At the WC level, GaAlO3 (space group R-3) (remark: doubtful: it includes the strain energy of another functional's geometry) shows a formation energy of -2.48 eV per atom.
At the MACE-MPA-0+D3(BJ) (machine-learned potential) level, a neutral missing As atom (site 3 of 3) in trigonal ordered AlAs0.75Sb0.25 (space group P3m1) (32 atoms per supercell, pure elements as reference) shows a formation energy of 3.22 eV.
According to PET-OMAD-S (machine-learned potential), ScAlGaN3 (space group C2/c) has a volume of 9.7 Å³ per atom.
According to PBE+D4, the (11-20) facet of hexagonal Sr2AgAuBi2 (space group P-6m2) (9.8-Å-thick slab) has an ionization potential of 3.82 eV.
At the r²SCAN+D3(BJ) level, Sn substituting for In (3-fold site) in In2NAs (space group R3m) (12.5% Sn) shows a density of states within about 0.4 eV of the Fermi level of 0.190 states/eV per atom.
At the GGA-PBE level, the (0 0 1) facet of orthorhombic MgCuAl2 (space group Cmcm) (10.7-Å-thick slab) shows a surface energy of 1.40 J/m².
At the HSE03 level, the (11-20) surface of wurtzite AlN (space group P63mc) (9.4 Å film) shows an electron affinity of 2.57 eV. Experimentally, AlN (P63mc) has an electron affinity of 1.9 eV.
At the MACE-MPA-0 (machine-learned potential) level, BiSi2TaO8 (space group I-4m2) shows a formation energy of -2.53 eV per atom.
According to GFN1-xTB (tight binding), SiC7 (space group P-42m) (under -1% of biaxial strain in the (001) plane) has a theoretical widest gap near the Fermi level of 4.501 eV and a theoretical gap between filled and empty levels of 4.501 eV.
According to HSE06+D3(BJ), the (11-20) surface of LaY3O6 (space group P3m1) (5.6 Å film) has a theoretical band gap of 3.63 eV.
At the HSE level, the (11-20) surface of GaAl2Sb3 (space group P3m1) (6.5 Å film) shows an ionization potential of 5.21 eV.
According to PET-OMat-S (machine-learned potential), Sn2STe (space group Cm) has a volume of 29.1 Å³ per atom.
According to RPBE, a film, in (111) orientation, of cobalt metal (with a thickness of about 8 Å) has a theoretical band gap of 0.00 eV.
According to GGA-PBEsol, the (010) surface of monoclinic ZrO2 (space group P21/c) (10.5 Å film) has a theoretical band gap of 2.12 eV. In experiments on bulk ZrO2 (P21/c), the band gap is 5.5 eV.
According to PBE+D3(BJ), a two-dimensional (2D) nanosheet of rhombohedral Sc2SeTe2 (space group R-3m) (3 monolayers) has a cleavage energy of 0.51 J/m².
According to MACE-MPA-0+D3(BJ) (machine-learned potential), cubic BaSrZrPbO6 (space group F-43m) has a volume of 15.3 Å³ per atom.
At the rev-vdW-DF2 level, a neutral Te antisite on the Mo site in orthorhombic ordered W0.5Mo0.5Te2 (space group Pmma) (supercell size: 24 atoms) shows a mean outward shift of the defect site's first shell of neighbours of 0.316 Å and a largest shift of a host atom of 0.483 Å.
At the PBE+D3(BJ) level, Zn replacing Ga in β-gallium monoselenide (space group P63/mmc) (doped at 1 in 16, biaxially strained by -0.8% in the (0001) plane) shows a substitution energy of 0.74 eV.
According to r²SCAN, GeSi9 (space group R3m) has a lattice constant a of 3.863 Å and a lattice constant c of 47.23 Å.
At the DFT-LDA level, the (0 1 0) facet of orthorhombic MnNiP (space group Pnma) (6.9-Å-thick slab) shows a density of states within about 0.2 eV of the Fermi level of 0.756 states/eV per atom, a spin polarisation near the Fermi level of -22.79 % and a largest spin moment on one atom of 3.731 μB.
At the GGA-PBE level, the (110) surface of zinc-blende GaSb (space group F-43m) (11.0 Å film) shows an electron affinity of 4.06 eV. Experimentally, the (110) surface of GaSb (F-43m) has an electron affinity of 4.06 eV (single crystal, (110) face, photoelectric threshold minus gap).
At the GGA-PBEsol level, S substituting for As (site 4 of 4) in Ga3Al2PAs4 (space group R3m) (25% S) (remark: doubtful) shows a net spin moment of the cell of 0.124 μB and a largest spin moment on one atom of 0.039 μB.
According to PBE+D3(BJ), a neutral Al-on-Sb antisite in In2AlSbAs2 (space group I-4m2) (under -3% of biaxial strain in the (001) plane (on the ordered crystal's own axes), 30-atom cell, from the pure elements) (remark: doubtful: it includes the strain energy of another functional's geometry) has a formation energy of 1.24 eV.
According to SevenNet-l3i5 (machine-learned potential), the (11-20) facet of rhombohedral Cd2Zn2SeTe3 (space group R3m) (11.1-Å-thick slab) has a surface energy of 0.20 J/m².
At the PET-OMat-S+D3(BJ) (machine-learned potential) level, rhombohedral In3Ga2As3Sb2 (space group R3m) shows a lowest optical phonon at the zone centre (negative if imaginary) of 26.43 cm⁻¹.
At the GGA-PBE level, the (0 0 1) facet of beta-iron monoboride (space group Pnma) (6.0-Å-thick slab) shows a density of states within about 0.2 eV of the Fermi level of 0.627 states/eV per atom, a spin polarisation near the Fermi level of -38.64 % and a largest spin moment on one atom of 2.067 μB.
According to r²SCAN, MgY (space group P-6m2) has a density of states within about 0.4 eV of the Fermi level of 1.087 states/eV per atom.
According to GGA-PBEsol, P substituting for C in TaNbCN (space group P-6) (11.1% P) has a density of states within about 0.4 eV of the Fermi level of 0.280 states/eV per atom.
At the GGA-PBEsol level, the (0 1 0) facet of monoclinic ordered Sb2Se1.5Te1.5 (space group C2/m) (4.1-Å-thick slab) shows an electron affinity of 3.55 eV.
According to PET-OMat-S (machine-learned potential), orthorhombic FeBiI (space group Pmn21) (remark: without LO-TO splitting) has a highest zone-center phonon frequency of 205 cm⁻¹.
At the MACE-MPA-0+D3(BJ) (machine-learned potential) level, orthorhombic HfTi2SnO8 (space group Imm2) shows a formation energy of -3.00 eV per atom.
According to GGA-PBEsol, a neutral Sb-on-P antisite in In3P2Sb (space group I-4m2) (30-atom cell, from the pure elements) has a formation energy of 0.31 eV.